{"compound": "CaO (calcia)", "system": "biaxially strained by +1% in the (001) plane", "method": "r²SCAN+D3(BJ)-ATM", "calculated Eg^dir [eV]": 4.565, "expt.": "unstrained CaO (NaCl type, Fm-3m): smallest direct gap = 6.88 eV (single crystal, 2 K, direct gap at X point)"}
{"compound": "GeSi3", "space_group": "Cm", "system": "uniaxially strained by -1% along [001]", "method": "MACE-MPA-0 (machine-learned potential)", "total energy per atom referenced to zero strain [meV atom⁻¹]": 0.658, "σ_uniaxial (tensile > 0) [GPa]": -0.922}
{"compound": "Hf4NbN5", "space_group": "I4/mmm", "system": "+4.5% biaxial (001) strain at constant perpendicular cell length", "method": "PET-OMat-S (machine-learned potential)", "total energy per atom referenced to zero strain [meV atom⁻¹]": 82.03, "average in-plane stress (σxx + σyy)/2 (tensile > 0) [GPa]": 22.43}
{"compound": "Al4PAs3", "space_group": "Pmm2", "system": "biaxially strained by +0.75% in the (001) plane", "method": "GFN1-xTB (tight binding)", "total energy per atom referenced to zero strain [meV atom⁻¹]": 0.627, "average in-plane stress (σxx + σyy)/2 (tensile > 0) [GPa]": 0.612}
{"compound": "Ga2TeS", "space_group": "R-3m", "system": "+0.5% biaxial strain in the (10-10) plane", "method": "PBEsol", "calculated band-gap energy [eV]": 0.00}
{"compound": "CsCl-type ruthenium monoaluminide", "system": "uniaxially strained by +2.4% along [110]", "method": "PET-MAD-S 1.6 (machine-learned potential)", "total energy per atom referenced to zero strain [meV atom⁻¹]": 6.346, "σ_uniaxial (tensile > 0) [GPa]": 6.455}
{"compound": "Hf2Ti2CN3", "space_group": "R3m", "system": "-1% biaxial strain in the (0001) plane", "method": "PBE", "average volume per atom [Å3/atom]": 10.8}
{"compound": "MgZn3Te4", "space_group": "Amm2", "method": "HSE06", "calculated Eg^dir [eV]": 2.154, "expt.": "MgZn3Te4 (alloy, F-43m): band gap = 2.4 eV (UV-vis-NIR transmittance)"}